Simulation summary

Formula, Symmetry, measured, Functional, Remark, Volume [Å³ per atom]
m-zirconium oxide, -, "volume 11.73 Å³/atom (298 K, diffraction)", DFT (LDA), -, 11.3
gamma-molybdenum monocarbide, P-6m2, -, PET-MAD-S 1.6 (machine-learned potential), -, 10.4
PdSeS, P21/c, -, MACE-MPA-0 (machine-learned potential), doubtful: it relaxed to a cell whose proportions differ from the given one's by over 8%, 23.4
Hf2CO, R-3m, -, MACE-MPA-0 (machine-learned potential), -, 12.2
ReRu, R-3m, -, PET-OMAD-S (machine-learned potential), -, 14.0
Bi2O2Se (bismuth oxyselenide), Fmmm, Bi2O2Se (I4/mmm): volume 18.49 Å³/atom (diffraction), DFT (r2SCAN), -, 18.6
As2O3, Fdd2, As2O3 (P21/c): volume 15.30 Å³/atom (diffraction), PBE+D3(BJ), -, 17.1
cubic SrF2, Fm-3m, volume 16.26 Å³/atom (diffraction), DFT-PBEsol, -, 16.1
LiY3S3Se2, P-62m, -, DFT-PBEsol, -, 33.7
NbSe2 (niobium diselenide), P63/mmc, volume 21.44 Å³/atom (diffraction), PBE+D3(BJ), -, 21.2
CoPd, P-6m2, -, MACE-MPA-0 (machine-learned potential), -, 13.4
RuNiGe2, P21, -, MACE-MPA-0 (machine-learned potential), -, 13.7